Calculated properties

- Br12Sc2Sn3 (space group P21/m): DFT-r2SCAN magnetization M 0.0 μB per atom
- Al9O18RbTi2 (space group P-3m1): DFT-HSE06 computed minimum direct band gap 6.05 eV
- calcium oxide (space group P63/mmc), (10-10) face: DFT-r2SCAN surface energy σ 1.1 J m-2; vs measured: CaO (Fm-3m): mean surface energy = 1.3 J/m²
- Mn2N3Zn (space group R3m): DFT-r2SCAN atomic volume 10 Å³/atom
- Ir7Li6Te14 (space group P-3m1): r2SCAN+D4 ΔHf -0.6 eV/atom
- lanthanum niobate (space group P21/c): DFT-HSE06 atomic volume 14 Å³/atom; vs measured: LaNbO4 (C2/c): volume = 13.95 Å³/atom (diffraction)
- Al28SiC20 (space group R-3): SCAN atomic volume 12 Å³/atom
- Ca4Hf3N10Ta2 (space group C2/m): DFT-r2SCAN computed minimum direct band gap 1.41 eV
- Nb4O14Ru3 (space group P42/mnm): SCAN (remark: the magnetic order is undecided) largest atomic magnetic moment 0.62 μ_B, Js 0.10 T, magnitude of the spin polarisation P at the Fermi energy 100 %
- CaNi3Sr (space group P-3m1): r2SCAN+rVV10 ΔHf 0.0 eV/atom
- Al8F3Ga7H2K15NO28 (space group P1), (001) face: DFT-r2SCAN surface energy σ 0.7 J m-2
- FInRa2Sb2 (space group P42/mcm): DFT-HSE06 computed bandgap energy 1.4 eV